At the HSE06@PBE level, SrCdBiF [P4/nmm] shows a theoretical band-gap energy of 1.1 eV.

According to WC, rhombohedral Sr₂Hg₄TlIn [#166] has a theoretical band-gap energy of 0.0 eV.

According to HSE06@PBE, tetragonal Al₂PAs [#115] (under uniaxial strain of +1% in the [110] direction) has a theoretical band-gap energy of 2.1 eV.

According to DFT (LDA), orthorhombic BiTaTe₄ [#31] has a theoretical band-gap energy of 0.0 eV.

According to PBEsol+D3(BJ), tetragonal SrPbF₄ [#129] has a theoretical band-gap energy of 4.0 eV.

According to WC, BaPbHf2O6 [P4/mmm] has a theoretical band-gap energy of 3.4 eV.

At the DFT (r2SCAN) level, rhombohedral TiRuO₃ [#161] (under 10 GPa pressure) shows a theoretical band-gap energy of 0.6 eV.

At the HSEsol level, rhombohedral Sc₂InGaS₆ [#146] shows a theoretical band-gap energy of 1.9 eV.

At the HSE06@PBE level, Li8HfO6 [R-3] (+2% biaxial strain in the (0001) plane) shows a theoretical band-gap energy of 6.9 eV.

According to optB88-vdW, tetragonal Ni₂InSn [#99] (under 4 GPa pressure) has a theoretical band-gap energy of 0.0 eV.

At the DFT (r2SCAN) level, trigonal W₂Ti₂C₃Si [#164] shows a theoretical band-gap energy of 0.0 eV.

According to mBJ, KLiTa2O6 [R3] (+3% uniaxial strain along [0001]) has a theoretical band-gap energy of 4.1 eV.

According to r²SCAN+D3(BJ), tetragonal CdSn₂ZnO₄ [#129] has a theoretical band-gap energy of 1.1 eV.

At the HSEsol level, MgCdSnO3 [P4mm] shows a theoretical band-gap energy of 0.5 eV.

At the GW (G0W0@PBE) level, zinc-blende aluminium phosphide [#216] (+0.8% (111) biaxial strain) shows a theoretical band-gap energy of 2.3 eV. In experiments on unstrained AlP (zincblende, F-43m), the band gap is 2.45 eV (298 K, indirect).

At the PBEsol0 level, tetragonal Ge₂SnTiO₆ [#123] shows a theoretical band-gap energy of 3.4 eV.

At the DFT (PBE) level, monoclinic Mg₂Cd₆S₃Se₅ [#8] shows a theoretical band-gap energy of 0.9 eV.

At the DFT (PBE) level, Zr3Mo2N5 [R-3m] (at 6 GPa) shows a theoretical band-gap energy of 0.0 eV.

At the DFT (LDA) level, orthorhombic ZrTi₃Si₄ [#47] (under uniaxial strain of +1% in the [100] direction) shows a theoretical band-gap energy of 0.0 eV.

According to PBEsol+D3(BJ), a sheet of CdZnF₄ has a theoretical band-gap energy of 4.2 eV.

According to rSCAN, BaSrGa4 [Pmmm] has a theoretical band-gap energy of 0.0 eV.

At the PBE0@PBE level, a sheet of In3Al2GaSe6 (+1.5% biaxial strain in its plane) shows a theoretical band-gap energy of 3.1 eV.

At the HSE06@PBE level, hexagonal AlB₃N₄ [#187] shows a theoretical band-gap energy of 4.0 eV.

At the DFT (LDA) level, trigonal H₂Sb₂HfO₆ [#164] shows a theoretical band-gap energy of 2.7 eV.

At the DFT (PBE) level, trigonal Sn₂CdSe₃ [#164] shows a theoretical band-gap energy of 0.0 eV.

At the PBE0@PBE level, anti-K2NiF4-type Ca₄Sb₂O shows a theoretical band-gap energy of 2.3 eV.

According to DFT (PBEsol), monoclinic Ba₂SiN₂Cl₂ [#12] (under 2 GPa pressure) has a theoretical band-gap energy of 2.8 eV.

According to DFT (PBE), tetragonal ScCuMn₂S₄ [#123] has a theoretical band-gap energy of 0.0 eV.

According to DFT (PBE), Hf2ZrSiO8 [I-4m2] has a theoretical band-gap energy of 4.3 eV.

At the DFT (PBEsol) level, trigonal Zr₄S₇Se [#156] shows a theoretical band-gap energy of 0.3 eV.

At the DFT (PBEsol) level, orthorhombic magnesium silicon phosphide [#33] shows a theoretical band-gap energy of 1.7 eV. When MgSiP2 (I-42d) is measured, the band gap is 2.2 eV.

According to PBE0@PBE, Cs2Zn2Cl3Br3 [P-6m2] (+1.2% biaxial strain in the (10-10) plane) has a theoretical band-gap energy of 5.4 eV.